Janus SnSSe (space group P3m1)
functional: PBE+D3(BJ)
bulk modulus B_0: 35 GPa

NdAuPb (space group P63/mmc)
functional: WC
remark: doubtful: it includes the strain energy of another functional's geometry
ΔE relative to P63mc: -14.73 meV/atom

TiO2 (space group P3121), +0.75% uniaxial strain along [0001]
functional: DFT (PBE)
E(ε) − E(0): 0.144 meV/atom
axial stress under uniaxial loading (tensile positive): 0.347 GPa

Mg2PbBr6, sheet
functional: HSE06@PBE
electron affinity: 3.1 eV

tetragonal ordered In0.5Al0.5O (space group P4/mmm)
functional: MACE-MPA-0 (machine-learned potential)
remark: doubtful: it includes the strain energy of another functional's geometry
heat of formation: -1.6 eV per atom

orthorhombic TiTaNb2Ru4 (space group Amm2)
functional: DFT (r2SCAN)
volume: 15 Å³/atom

L12 ScIn3
functional: DFT (PBE)
remark: doubtful
DOS within ~0.2 eV of E_F: 0.524 states/eV per atom
mean magnitude of the group velocity on the Fermi surface: 5.725 10⁵ m/s

spinel tritin tetranitride, under an applied pressure of 6 GPa
functional: DFT (r2SCAN)
remark: doubtful
hole eff. mass (directional harmonic avg.): 0.805 m₀

trigonal K2Co2Si2O7 (space group P-31m)
functional: PBE+U
volume: 12 Å³/atom

tetragonal FePtNi6 (space group P4/mmm)
functional: EAM (force field)
volume: 11 Å³/atom

cubic YSn3 (space group Pm-3m)
functional: DFT-LDA
theoretical E_g: 0.0 eV

AsSbSe3 (space group R3m)
functional: hybrid DFT (HSE06)
remark: doubtful: the step to a band edge, which was taken from another method's bands, may not hold here
theoretical E_g^dir: 0.361 eV

Nb4S3O5, freestanding sheet
functional: DFT (PBEsol)
remark: doubtful
work function Φ: 6.3 eV

hexagonal carborundum (SiC) (space group P63/mmc)
functional: SevenNet-l3i5 (machine-learned potential)
heat of formation: 0.6 eV per atom
observed: SiC (phase not stated): formation enthalpy = -15 kcal/mol (298 K)

Mg5ZnO6 (space group C2/m), -1.5% biaxial strain in the (010) plane
functional: rigid-ion Morse (force field)
volume: 9 Å³/atom

rhombohedral TiMoCN (space group R3m)
functional: PW91
DOS within ~0.2 eV of E_F: 0.392 states/eV per atom
mean magnitude of the group velocity on the Fermi surface: 5.168 10⁵ m/s

orthorhombic ordered MgS0.5Se0.25Te0.25 (space group Cmmm)
functional: WC
theoretical E_g: 1.0 eV

orthorhombic ordered Hf0.75Zr0.25S2 (space group Pmm2)
functional: DFT (PBEsol)
CBM effective mass: 0.46 m₀

L10 PtNi (space group P4/mmm), under an applied pressure of 8 GPa
functional: DFT (PBEsol)
relative volume change: -2.820 %

platinic oxide (PtO2), freestanding sheet
functional: HSE06@PBE
electron affinity: 4.8 eV

orthorhombic VAsF (space group Cmmm)
functional: DFT (PBEsol)
remark: not the ground state
density: 5.330 g/cc
mean nearest-neighbour distance: 2.153 Å
unit cell dimension a: 6.559 Å
b lattice parameter: 8.816 Å
c-axis lattice parameter: 3.122 Å
avg. NN distance at the As site (3 neighbors): 2.472 Å

tetragonal Mn2AuZn (space group P4/mmm), under uniaxial strain of +2% in the [110] direction
functional: DFT (PBEsol)
DOS within ~0.4 eV of E_F: 0.673 states/eV per atom
maximum spin magnetic moment on a single atom: 3.345 Bohr magnetons
E(ε) − E(0): 2.354 meV/atom
axial stress under uniaxial loading (tensile positive): 2.656 GPa

trigonal ZrSnTe4 (space group P-3m1)
functional: DFT-LDA
volume: 29 Å³/atom

tetragonal CdMnO3 (space group I4/mcm)
functional: PET-OMat-S (machine-learned potential)
remark: without LO-TO splitting
highest-frequency Γ mode without LO–TO splitting: 626 cm⁻¹

HgMnSSe (space group P3m1), on the lattice of HgZnSSe
functional: DFT (PBE)
remark: doubtful
DOS within ~0.2 eV of E_F: 0.061 states/eV per atom
spin polarization P close to the Fermi level: 22.87 %

HfSnSi2O8 (space group P2), -1% biaxial strain in the (010) plane
functional: DFT (PBE)
CBM effective mass: 0.47 m₀

tetragonal Mg6CdSn (space group P4/mmm)
functional: SevenNet-0 (machine-learned potential)
volume: 22 Å³/atom

argutite (germanium(IV) oxide)
functional: rigid-ion Morse (force field)
volume: 9 Å³/atom
observed: volume = 9.22 Å³/atom (diffraction)

Ga2Al2AsSb3 (space group R3m)
functional: DFT (PBEsol)
G_VRH: 27.72 GPa
Hill-averaged Young's modulus: 71.24 GPa
C11: 93.66 GPa
C12: 40.85 GPa
C13: 29.44 GPa
C33: 110.0 GPa

hcp aluminium (space group P63/mmc)
functional: DFT (PBE)
volume: 17 Å³/atom
observed: Al (Fm-3m): volume = 16.41 Å³/atom (diffraction)

tetragonal Ba2NbSnO6 (space group P4/mmm), under an applied pressure of 10 GPa
functional: DFT (r2SCAN)
DOS within ~0.2 eV of E_F: 0.345 states/eV per atom

Li2ZrMoO6 (space group R3)
functional: hybrid DFT (HSE06)
theoretical E_g: 4.6 eV